Task: estimate the DFT-HSE06 result for tetragonal HgNa$_{2}$SiS$_{4}$ [I$\bar{4}$].
Answer: calculated least direct gap 3.51 eV and calculated band gap with spin-orbit coupling 3.20 eV

Q: What does r2SCAN+rVV10 give for cubic GeS$_{2}$ [I2$_{1}$3]?
A: The bulk modulus is 13 GPa.
Experimentally, GeS2 (amorphous) has a bulk modulus of 13.5 GPa.

Q: What does DFT-r2SCAN give for monoclinic In$_{2}$SiO$_{5}$ [C2/c]?
A: The formation energy is -2.29 eV/atom.

Task: estimate the DFT-r2SCAN result for orthorhombic NbCsB$_{2}$O$_{6}$ [Pmn2$_{1}$].
Answer: net magnetic moment 0.00 μB/atom

Task: estimate the DFT-r2SCAN result for cubic Zn$_{3}$Ni$_{12}$Ti [Im$\bar{3}$m].
Answer: formation energy -0.21 eV/atom

Q: What does DFT-r2SCAN give for triclinic Ba$_{3}$V$_{6}$O$_{19}$ [P1]?
A: The volume is 15.3 Å³/atom.

Task: estimate the r2SCAN+rVV10 result for the (100) surface of GeSi2C3 [Cmc21].
Answer: surface energy 2.92 J/m2

Task: estimate the DFT-HSE06 result for ZnBeS2 [I-42d].
Answer: net magnetic moment 0.00 μB/atom

Task: estimate the DFT-r2SCAN result for a (211)-oriented cubic FeTcV$_{2}$ surface [Fm$\bar{3}$m].
Answer: surface energy 2.86 J/m2

Q: What does r2SCAN+rVV10 give for rhombohedral Bi$_{2}$NaTe$_{4}$ [R$\bar{3}$m]?
A: The volume is 33.0 Å³/atom.

Q: What does DFT-r2SCAN give for Ti6BAs2 [P-62m]?
A: The net magnetic moment is 0.00 μB/atom.

Task: estimate the DFT-r2SCAN result for Ba3ZnO4 [I-43d].
Answer: density 5.67 g/cm³, energy above competing phases 122 meV/atom and cohesive energy 4.78 eV/atom

Task: estimate the DFT-HSE06 result for brownmillerite In$_{2}$Ba$_{2}$O$_{5}$.
Answer: volume 17.0 Å³/atom
In experiments on it, the volume is 16.97 Å³/atom (diffraction).

Task: estimate the r2SCAN+rVV10 result for Lu2Y5N6F2 [R-3m].
Answer: volume 14.0 Å³/atom

Q: What does DFT-r2SCAN give for the (100) surface of GaAlP2 [Pmc21]?
A: The surface energy is 0.87 J/m2.

Q: What does DFT-r2SCAN give for KSc4As3Te2 [P63/mmc]?
A: The volume is 24.7 Å³/atom.

Q: What does DFT-r2SCAN give for tetragonal AlZr$_{2}$Si$_{2}$ [P4/mbm]?
A: The formation energy is -0.69 eV/atom.

Q: What does r2SCAN+rVV10 give for orthorhombic MoTa$_{3}$S$_{8}$ [Ama2]?
A: The density is 6.37 g/cm³, the energy above competing phases is 28 meV/atom, the cohesive energy is 5.76 eV/atom and the states at Fermi level is 0.22 per eV per atom.

Task: estimate the r2SCAN+U result for a (010)-oriented monoclinic TiCu$_{3}$O$_{4}$ surface [P2/m].
Answer: surface energy 0.95 J/m2

Q: What does DFT-r2SCAN give for ScRu2Ga [P4/mmm] (remark: the magnetic order is undecided)?
A: The largest atomic moment is 0.19 μB, the magnetisation is 0.07 T, the size of the spin polarisation at Fermi level is 23 % and the lead of parallel spins over the best other order is 1 meV per magnetic atom.

Q: What does DFT-r2SCAN give for KLa5C2Cl10 [P21/c]?
A: The electronic permittivity by r2SCAN is 4.10.

Q: What does r2SCAN+U+rVV10 give for monoclinic Cu$_{2}$Si$_{4}$O$_{9}$ [P2$_{1}$/c]?
A: The formation energy is -2.52 eV/atom.

Task: estimate the DFT-r2SCAN result for a (0001)-oriented rhombohedral ZnNi$_{2}$Si$_{3}$ surface [R3m] (NM calculation).
Answer: surface energy 1.46 J/m2

Q: What does DFT-r2SCAN give for cubic V$_{7}$Te [Im$\bar{3}$m]?
A: The bulk modulus is 190 GPa.